Calculated properties

| compound | space group | case | method | result | experiment |
|---|---|---|---|---|---|
| WSSe | - | bromine substituting for sulfur in a sheet, 1 in 12 | PBE | lattice constant a 3.265 Å; height between the outermost atoms 3.520 Å; mean distance from the doped site to its 3 nearest neighbours 2.657 Å; change in area per atom 0.774 % | - |
| ordered Ga<sub>0.2</sub>Al<sub>0.8</sub>N | R3m | - | PBE | lattice constant a 3.133 Å; lattice constant c 38.38 Å | - |
| fcc Au | - | - | LDA | lattice constant a 4.046 Å; density 19.75 g/cm³; mean distance to the nearest neighbour 2.861 Å; shortest distance between two atoms 2.861 Å | a = 4.078 Å (fcc, 298 K), density 19.28 g/cm³ (fcc) |
| GaSe | - | 2D form | PBEsol | lattice constant a 3.753 Å; mean distance to the nearest neighbour 2.456 Å; height between the outermost atoms 4.811 Å; mean distance from Se to its 3 nearest neighbours 2.469 Å | - |
| ordered In<sub>0.25</sub>Al<sub>0.75</sub>N | P3m1 | - | PBEsol | lattice constant a 3.207 Å; lattice constant c 10.46 Å; density 4.487 g/cm³; mean distance to the nearest neighbour 1.914 Å; shortest distance between two atoms 1.873 Å | - |
| LiIr | P-6m2 | - | PBEsol | lattice constant a 2.639 Å; lattice constant c 4.396 Å; density 12.48 g/cm³; mean distance to the nearest neighbour 2.639 Å; shortest distance between two atoms 2.639 Å | a = 2.65, c = 4.399 Å (hexagonal, isostructural to LiRh (P-6m2), powder XRD) |
| KCo<sub>2</sub>SbAs | I4mm | - | PBEsol | lattice constant a 3.791 Å; lattice constant c 14.28 Å; density 5.725 g/cm³; mean distance to the nearest neighbour 2.523 Å; shortest distance between two atoms 2.276 Å | - |
| Pb<sub>2</sub>GeS<sub>4</sub> | P2<sub>1</sub>/c | - | PBEsol | lattice constant a 7.852 Å; lattice constant b 9.181 Å; lattice constant c 10.78 Å | - |
| K<sub>4</sub>PCl | R-3m | sulfur substituting for phosphorus, 1 in 4 | PBEsol | lattice constant a 5.467 Å; lattice constant c 25.94 Å; mean distance from the doped site to its 8 nearest neighbours 3.221 Å; change in volume per atom 0.013 % | - |
| YAgO2 | P63/mmc | Hg substituting for Ag, under +1.2% of biaxial strain in the (0001) plane (on the ordered crystal's own axes), 1 in 8 | PBE | lattice constant a 3.574 Å; lattice constant c 12.51 Å; mean distance from the doped site to its 2 nearest neighbours 2.274 Å; change in volume per atom 1.178 % | - |
| Ga4TeSe3 | P3m1 | Al substituting for Ga (site 2 of 4), 1 in 16 | PBE+D3(BJ) | lattice constant a 3.863 Å; lattice constant c 16.05 Å; mean distance from the doped site to its 4 nearest neighbours 2.571 Å; change in volume per atom 0.064 % | - |
| NaCdSb | Pnma | tellurium substituting for antimony, 12.5% Te | r²SCAN | lattice constant a 7.873 Å; lattice constant b 4.731 Å; lattice constant c 8.719 Å; mean distance from the doped site to its 9 nearest neighbours 3.242 Å; change in volume per atom 0.660 % | - |
| YSc<sub>4</sub>N<sub>5</sub> | Immm | - | PBE | lattice constant a 3.248 Å; lattice constant b 4.616 Å; lattice constant c 16.27 Å; density 4.612 g/cm³; mean distance to the nearest neighbour 2.260 Å; shortest distance between two atoms 2.242 Å | - |
| Na<sub>2</sub>S | Pnma | calcium substituting for sodium (3-fold site), 1 in 16 | PBEsol | lattice constant a 7.151 Å; lattice constant b 4.305 Å; lattice constant c 8.523 Å; mean distance from the doped site to its 3 nearest neighbours 2.830 Å; change in volume per atom 3.869 % | - |
| YLuSe2F2 | R-3m | - | PBE | lattice constant a 4.037 Å; lattice constant c 26.74 Å | - |
| Zr<sub>2</sub>NbCN<sub>2</sub> | Imm2 | oxygen substituting for nitrogen (site 1 of 2), 25% O | r²SCAN | lattice constant a 3.226 Å; lattice constant b 4.610 Å; lattice constant c 9.673 Å; mean distance from the doped site to its 6 nearest neighbours 2.390 Å; change in volume per atom 0.695 % | - |